First-principles data

HSE06 gives rhombohedral lead tin telluride (Pb₃SnTe₄) (R3̄m) a calculated energy gap of 0.94 eV.
LDA predicts that monoclinic yttrium silver tin sulfide (YAgSn₂S₄) (P2/m) (uniaxial strain ε = +2% along [001]) has a calculated energy gap of 0.54 eV.
HSE06 gives tetragonal cadmium mercury sulfide (CdHg₃S₄) (I4̄2m) a calculated energy gap of 0.82 eV.
r2SCAN gives trigonal rubidium tellurite (Rb₂TeO₃) (P321) (ε_biax = -0.75% in the (0001) plane) a calculated energy gap of 3.89 eV.
HSE06 predicts that hexagonal sodium calcium lutetium hydride (NaCaLuH₆) (P6̄) (external pressure of 10 GPa) has a calculated energy gap of 4.27 eV.
HSE06 predicts that L12-ordered Au₃Cu (ε_biax = +2% in the (110) plane) has a calculated energy gap of 0.00 eV. In experiments on unstrained Au3Cu (ordered L1_2, Pm-3m), the band gap is 0 eV (metallic, no gap).
r2SCAN gives tetragonal sodium gallium sulfide (NaGaS₂) (I4̄2d) a calculated energy gap of 3.28 eV.
HSE06 gives orthorhombic Ga₃AlSb₃N (Pmm2) a calculated energy gap of 0.00 eV.
MS1 gives monoclinic magnesium molybdate (MgMoO₄) (C2/c) a calculated energy gap of 3.30 eV. In experiments on MgMoO4 (C2/m), the band gap is 4.97 eV (single crystal, optical absorption edge).
PBEsol predicts that Ir3Al5 (P2/m) (on the lattice of Ag3Al5) has a calculated energy gap of 0.00 eV.
N12-SX gives trigonal RbPtO₆I (P312) (ε_biax = +0.8% in the (112̄0) plane) a calculated energy gap of 3.87 eV.
HSE06 gives wurtzite cadmium monoxide a calculated energy gap of 1.12 eV. Measurements on CdO (phase not stated) find a band gap of 0.84 eV (100 K, indirect, thermoreflectance).